Calculated properties

r2SCAN predicts that Ba1 O3 Pd2 (Cmmm) has a density of electronic states g(E) within roughly 0.2 eV on either side of the Fermi level of 0.491 states/eV per atom.
LC-ωPBE gives hemusite (Cu6SnMoS8) (at 6 GPa) a theoretical smallest direct gap of 6.685 eV.
HSE06@PBE gives Cd1 O8 Zn7 (P3m1) a theoretical bandgap energy of 1.7 eV.
In the lab, PbSnO3 (Fd-3m) shows a volume of 15.39 Å³/atom (diffraction). rev-vdW-DF2 gives lead metastannate (PbSnO3) (R-3c) a cell volume per atom of 14 Å³/atom.